Calculated properties

Calculations on Ag4AlSc5 [P4/mmm] with WC yield a calculated bandgap of 0.00 eV.
With HSE06, we obtain for BaN3W [C2/m] a calculated bandgap of 2.12 eV.
With HSE06, we obtain for a (001) slab of CuIn4 [P4/nbm] (thickness t = 17.3 Å) a calculated bandgap of 0.00 eV.
Calculations on a (11-20) slab of La2LuO6Sc [P3m1] (thickness t = 7.4 Å) with r²SCAN yield a calculated bandgap of 3.40 eV.
Calculations on a (110) slab of Heusler NbNi2Sn (thickness t = 6.5 Å) with r²SCAN yield a calculated bandgap of 0.00 eV. Experimentally, bulk NbNi2Sn (Fm-3m) has a band gap of 0 eV (a metal, no gap).
Calculations on a (110) slab of RuZnZr2 [P4/mmm] (thickness t = 9.2 Å) with PBEsol yield a calculated bandgap of 0.00 eV.
With optB88-vdW, we obtain for a (10-10) slab of AgIn3Ir2Y3 [P-62m] (thickness t = 6.6 Å) a calculated bandgap of 0.00 eV.
With vdW-DF-cx, we obtain for SiSe [Cmc21] a calculated bandgap of 0.86 eV.